Simulation summary

Q: What does WC give for Ag1 Co1 in P-6m2?
A: The net magnetic moment μ is 0.84 μB per atom.

Task: estimate the revTPSS result for InGa2AlO6 in R3 (+1.2% biaxial strain in the (0001) plane) (remark: doubtful).
Answer: hole conductivity effective mass (directional harmonic mean) 1.653 mₑ

Q: What does PBE+U give for Cr2V3O9 in Cc?
A: The cell parameter a is 7.057 Å, the cell length b is 18.20 Å, the cell length c is 6.371 Å and the ∠(a, c) of the conventional cell is 119.7 deg.

Q: What does PBEsol give for alpha-cristobalite-like CO2 in P41212 (-3.6% biaxial strain in the (001) plane, other dimensions held)?
A: The lowest zone-center optical phonon frequency (negative if imaginary) is 185.7 cm⁻¹, the mean clamped-ion dielectric constant is 3.364, the isotropically averaged refractive index n(λ → ∞) is 1.834 and the signed birefringence (nε − nω) is 0.033.
Measurements on unstrained CO2 (solid, Pa-3) find a refractive index of 1.41 (at 589 nm).

Q: What does PBE+D3(BJ) give for As2 Ga3 P1 in Cm?
A: The volume is 22.3 Å^3/atom.

Task: estimate the PET-MAD-S 1.6 (machine-learned potential) result for Al1 Bi1 Ga1 Sb1 in Pmm2.
Answer: E_f -0.12 eV atom⁻¹

Q: What does r2SCAN give for B1 YN (+1.6% biaxial strain in the (001) plane, other dimensions held)?
A: The strain energy Es is 8.943 meV/atom and the avg. in-plane stress (+ = tension) is 6.114 GPa.

Task: estimate the PET-MAD-S 1.6 (machine-learned potential) result for L10 NiZn (+2% biaxial strain in the (001) plane).
Answer: strain energy Es 2.191 meV/atom and avg. in-plane stress (+ = tension) 1.318 GPa

Q: What does PBE give for a sheet of Bi1 S1 Sc1 Te2 (+3% biaxial strain in its plane)?
A: The strain energy Es is 11.85 meV/atom and the mean normal membrane stress (tension positive) is 2.149 N/m.

Task: estimate the HSE06@PBE result for As4 Ga4 P1 Sb1 in Cm.
Answer: computed band gap 0.61 eV

Task: estimate the PBE result for Al4 As1 Sb3 in R3m (remark: without LO-TO splitting).
Answer: ω_max(Γ) 347 cm⁻¹

Q: What does PET-OMat-S (machine-learned potential) give for δ′-Ti2N in I4_1/amd (-0.5% biaxial strain in the (100) plane)?
A: The strain energy Es is 0.669 meV/atom and the avg. in-plane stress (+ = tension) is -1.760 GPa.

Q: What does PET-MAD-S 1.6 (machine-learned potential) give for As1 Rb1 Te2 in P4/mbm?
A: The E_f is -0.34 eV atom⁻¹.

Q: What does MACE-MPA-0 (machine-learned potential) give for Nb2 S2 Se1 Te1 in P3m1 (P3m1 order with 27% unlike pairs) (remark: doubtful: it includes the strain energy of another functional's geometry)?
A: The relative energy vs. the P3m1 ordering with 23% heteroatomic pairs is -9.047 meV/atom.

Q: What does r2SCAN give for Ge1 Lu1 Nb1 O8 Si1 in I-4m2 (at 8 GPa)?
A: The computed Eg (direct) is 3.593 eV.

Task: estimate the LAK result for Pd1 Pt1 Sn8 in C222 (+3% uniaxial strain along [100], other dimensions held).
Answer: strain energy Es 6.810 meV/atom and tension-positive uniaxial stress 2.686 GPa

Q: What does PBE give for CuPt-ordered InGaAs2 in R3m (-0.5% biaxial strain in the (0001) plane)?
A: The lowest zone-center optical phonon frequency (negative if imaginary) is 48.68 cm⁻¹.

Task: estimate the MACE-MPA-0 (machine-learned potential) result for orthorhombic CrVO4 in Cmcm.
Answer: volume 12.4 Å^3/atom
As measured, it has a volume of 11.38 Å³/atom (diffraction).

Q: What does Stillinger-Weber (force field) give for Cd6 Hg1 Se1 Te6 in Cm?
A: The volume is 33.0 Å^3/atom.

Task: estimate the r2SCAN result for As1 Ga4 Sb3 in Fmm2 (Amm2 order with 50% unlike pairs).
Answer: volumetric mass density 5.490 g/cm3, average nearest-neighbor distance 2.545 Å, cell parameter a 8.512 Å, cell length b 8.519 Å and cell length c 12.00 Å

Q: What does LDA give for Ga1 N3 Sc1 Y1 in P3m1?
A: The computed Eg (direct) is 1.642 eV.

Task: estimate the PET-OMAD-S (machine-learned potential) result for N5 Ti3 V2 in R-3m.
Answer: lowest zone-center optical phonon frequency (negative if imaginary) 133.5 cm⁻¹

Q: What does PBE give for CaZn3O4 in R3m?
A: The volume is 13.8 Å^3/atom.

Task: estimate the SevenNet-l3i5 (machine-learned potential) result for Lu2 O7 Pb2 in C2/m.
Answer: K0 86 GPa

Q: What does revPBE give for ZrWC2 in P-6m2 (+1% biaxial strain in the (0001) plane)?
A: The DOS near EF (about ±0.2 eV) is 0.664 states/eV per atom, the Fermi-surface average of vF is 2.903 10⁵ m/s, the strain energy Es is 3.887 meV/atom and the avg. in-plane stress (+ = tension) is 5.488 GPa.

Task: estimate the r2SCANh result for O4 Ti1 Zr1 in P-4m2.
Answer: computed Eg (direct) 3.628 eV
In experiments on O4 Ti1 Zr1 (alloy, Pbcn), the band gap is 3.65 eV (diffuse reflectance at room temperature).

Task: estimate the r2SCAN+D3(BJ) result for Cl2 Cu2 O4 Zn3 in I4/mmm.
Answer: E_f -0.85 eV atom⁻¹

Q: What does PBEsol give for In4 S1 Se2 Te1 in P3m1 (remark: doubtful: the gap is so narrow that the bands may be crossed or inverted)?
A: The computed Eg (direct) is 0.116 eV.

Task: estimate the PBEsol result for Al3 As1 N1 P1 in Imm2 (remark: doubtful).
Answer: hole conductivity effective mass (directional harmonic mean) 0.316 mₑ

Task: estimate the r2SCAN result for a sheet of SnPbSSe (+1.5% biaxial strain in its plane) (remark: doubtful).
Answer: ionization potential 3.76 eV

Q: What does PBE give for Al1 In5 N6 in Cm?
A: The volumetric mass density is 6.310 g/cm3, the average nearest-neighbor distance is 2.062 Å, the cell parameter a is 6.038 Å, the cell length b is 10.48 Å, the cell length c is 6.037 Å and the ∠(a, c) of the conventional cell is 109.3 deg.

Q: What does MACE-MPA-0 (machine-learned potential) give for TiSiO4 in C2 (+1% biaxial strain in the (010) plane)?
A: The volume is 16.2 Å^3/atom.